Calculated properties

Crystal & Symmetry & System & observed & Theory & Remark & Result \\
\hline
IrSeBr & Pmmn & at 2 GPa & - & HSE06+D3(BJ) & - & theoretical direct band gap 0.676 eV \\
Li2EuGeS4 & I-42m & -0.75% biaxial strain in the (100) plane & - & GGA-PBEsol & - & highest spin magnetic moment among all atomic sites 6.601 Bohr magnetons; elastic strain energy 0.747 meV/atom; average in-plane stress (tensile positive) -0.687 GPa \\
NaSeO$_2$F & P2$_1$/m, #11 & - & - & GGA-PBEsol & - & volume per atom 15.0 Å3/atom \\
Mn$_2$Ga$_2$Se$_5$ & P$\bar{3}$m1, #164 & - & - & rVV10+SOC & not the ground state & mean density of states in a window of roughly ±0.2 eV centred on E$_F$ 0.260 states/eV per atom; highest spin magnetic moment among all atomic sites 4.165 Bohr magnetons; maximum on-site orbital magnetic moment (absolute value) 0.019 Bohr magnetons \\
Co$_4$RuNi & P$\bar{6}$m2, #187 & - & - & r²SCAN+rVV10 & - & net magnetic moment μ 1.27 μB/atom \\
Fe$_{2}$USi$_{2}$ & I4/mmm, No. 139 & (001) plane strained biaxially by +2.25% & - & TM & doubtful & volume per atom 14.5 Å3/atom \\
monoclinic ferrocene (C$_{10}$H$_{10}$Fe) & - & at 4 GPa & - & GGA-PBEsol & - & theoretical energy band gap 2.67 eV \\
TaZn$_7$ & Fm$\bar{3}$m, #225 & - & - & r²SCAN & - & a 7.796 Å; ρ$_{calc}$ 8.954 g/cm3; mean nearest-neighbour distance 2.756 Å; shortest bond length from Ta to its first coordination sphere 2.756 Å; maximum distance from Ta to its first-shell neighbors 2.756 Å \\
CuZnGaSe$_3$ & Cm, #8 & Cm order with 57% unlike pairs & - & B3LYP & - & theoretical energy band gap 0.67 eV \\
CsBe4As3 & P4/mmm & -1.5% uniaxial strain along [001] & - & GGA-PBEsol & - & harmonic mean of the directional hole effective masses 0.241 mₑ; elastic strain energy 0.911 meV/atom; uniaxial tensile stress (negative in compression) -1.038 GPa \\
Y$_3$Ir & Cmcm, #63 & - & - & r²SCAN+rVV10 & - & mean density of states in a window of roughly ±0.2 eV centred on E$_F$ 1.033 states/eV per atom \\
ordered AuGaS$_{1.5}$Se$_{0.5}$ & R3m, #160 & on the lattice of In2Ga2S3Se & - & r²SCAN+D3(BJ) & - & mean nearest-neighbour distance 2.354 Å; average distance from the Au site to its 4 nearest neighbors 2.450 Å \\
TaFeAs & P-62m & - & - & GGA-PBEsol & - & ρ$_{calc}$ 12.66 g/cm3; mean nearest-neighbour distance 2.436 Å; a 6.174 Å; lattice parameter c 3.714 Å; average distance from the Ta site to its 15 nearest neighbors 2.875 Å \\
SrMn$_3$O$_4$ & P4/mmm, #123 & - & - & r²SCAN & - & ρ$_{calc}$ 4.795 g/cm3; mean nearest-neighbour distance 2.043 Å; a 5.633 Å; lattice parameter c 3.453 Å; average distance from the Mn site to its 4 nearest neighbors 1.974 Å \\
Mg$_5$Ag$_3$ & Cmmm, #65 & - & - & PET-MAD-S 1.6 (machine-learned potential) & - & lowest zone-center optical phonon frequency (negative if imaginary) 40.02 cm-1 \\
CuAu-type NbIr & - & -1% uniaxial strain along [001] & unstrained NbIr (P4/mmm): volume = 15.65 Å³/atom (diffraction) & r²SCAN & - & volume per atom 15.8 Å3/atom \\
antiperovskite Ca$_3$SnO & - & -1.5% biaxial strain in the (110) plane & - & OFR2 & - & elastic strain energy 5.289 meV/atom; average in-plane stress (tensile positive) -2.340 GPa \\
K2ZrF4Br2 & I4/mmm & - & - & SevenNet-0 (machine-learned potential) & - & volume per atom 25.8 Å3/atom \\
Fe$_6$IrSi & R$\bar{3}$m, #166 & - & - & GGA-PBEsol & - & G$_{Hill}$ 77.12 GPa; E$_{VRH}$ 206.2 GPa; C$_{11}$ 346.1 GPa; C$_{12}$ 139.0 GPa; C$_{13}$ 127.8 GPa; C$_{33}$ 421.6 GPa \\
Ag$_3$CuAl$_2$ & Amm2, #38 & - & - & SevenNet-l3i5 (machine-learned potential) & - & K$_0$ 101 GPa \\
MgTiCuGa & Pmmm, #47 & - & - & GGA-PBEsol & - & volume per atom 15.3 Å3/atom \\
orthorhombic calcium fluoride & - & - & - & GLLB-SC & - & electron effective mass m* 0.59 mₑ \\
MnBi$_2$S$_4$ & C2/m, #12 & spins ferromagnetic & - & TASK & - & theoretical energy band gap 1.93 eV \\
SiSSe & P2$_1$/c, #14 & +2% uniaxial strain along [001], other dimensions held & - & LDA & - & theoretical direct band gap 2.449 eV \\
NaSr$_3$Ta$_2$O$_9$ & P$\bar{3}$m1, #164 & - & - & HSE & - & formation energy per atom -2.71 eV/atom \\
Zr2SiC & P63/mmc & - & - & MACE-MPA-0 (machine-learned potential) & - & K$_0$ 142 GPa \\
KRuO$_3$ & P2$_1$/m, #11 & - & - & GGA-PBEsol & - & mean density of states in a window of roughly ±0.2 eV centred on E$_F$ 0.622 states/eV per atom; highest spin magnetic moment among all atomic sites 0.420 Bohr magnetons \\
CdCu$_2$I$_4$ & I$\bar{4}$2m, #121 & - & - & GFN1-xTB (tight binding) & - & lowest zone-center optical phonon frequency (negative if imaginary) 54.34 cm-1 \\
MnFe$_3$Co$_3$ & Fmm2, #42 & +2.4% uniaxial strain along [010], other dimensions held & - & HSE & - & theoretical energy band gap 0.00 eV \\
Ni$_3$Au$_2$Ga$_2$ & R$\bar{3}$m, #166 & - & - & PET-OMat-S (machine-learned potential) & - & formation energy per atom -0.21 eV/atom \\
Pb4SnS3Se2 & I4/mmm & -2% uniaxial strain along [110] & - & PET-MAD-S 1.6 (machine-learned potential) & - & volume per atom 27.1 Å3/atom \\
TiTaNbN$_3$ & P3m1, #156 & - & - & r²SCAN & - & mean density of states in a window of roughly ±0.2 eV centred on E$_F$ 0.429 states/eV per atom \\